Computed values

MoReSe$_{9}$W (P3m1, no. 156); PBE; volume per atom 30.9 Å³/atom
AgGa$_{2}$NaS$_{4}$ (C2/m, no. 12), at 1 GPa; PET-OMAD-S+D3(BJ) (machine-learned potential); volume per atom 17.0 Å³/atom
cubic perovskite CaO$_{3}$Sn (Pm-3m, no. 221); PET-OMat-S (machine-learned potential); volume per atom 13.5 Å³/atom; vs experiment: volume 10.97 Å³/atom (diffraction)
CN$_{2}$Zr$_{4}$ (I4/mmm, no. 139), +2% uniaxial strain along [110]; PBEsol; volume per atom 14.0 Å³/atom
HfO$_{8}$SiZr$_{2}$ (P-4m2, no. 115); PBE; volume per atom 10.9 Å³/atom
Mo$_{2}$Se$_{3}$Te (P3m1, no. 156), -1% biaxial strain in the (0001) plane; PBE+D3(BJ); volume per atom 20.4 Å³/atom
wurtzite BN, +2% uniaxial strain along [0001]; non-SCC DFTB (tight binding); volume per atom 6.5 Å³/atom; vs experiment: unstrained BN (F-43m): volume 5.91 Å³/atom (diffraction)
Al$_{3}$C$_{4}$Ti$_{2}$ (P6$_{3}$/mmc, no. 194); PBE; volume per atom 10.9 Å³/atom
S$_{3}$SeW$_{2}$ (P3m1, no. 156); GFN1-xTB (tight binding) (remark: doubtful: it relaxed to a cell whose proportions differ from the given one's by over 8%); volume per atom 17.4 Å³/atom
CSi (P2$_{1}$, no. 4); LDA; volume per atom 10.3 Å³/atom; vs experiment: CSi (R3m): volume 10.36 Å³/atom (diffraction)
MgO$_{2}$Sn (P4/nmm, no. 129); LDA; volume per atom 14.2 Å³/atom
CdHg4Se5 (I-4m2); PBE; volume per atom 30.6 Å³/atom
rock-salt PbSe; rSCAN; volume per atom 29.4 Å³/atom; vs experiment: volume 28.45 Å³/atom (120 K, diffraction)
Cr$_{3}$N$_{8}$Nb$_{2}$Ti$_{3}$ (Pm, no. 6), +2.4% biaxial strain in the (010) plane; PBEsol; volume per atom 9.6 Å³/atom
Al$_{3}$C$_{5}$Ta$_{3}$ (P6$_{3}$/mmc, no. 194), -0.5% uniaxial strain along [1-100]; PBEsol; volume per atom 11.0 Å³/atom
IrO$_{6}$Sr$_{2}$Zr (P4/mmm, no. 123); SevenNet-0 (machine-learned potential); volume per atom 13.8 Å³/atom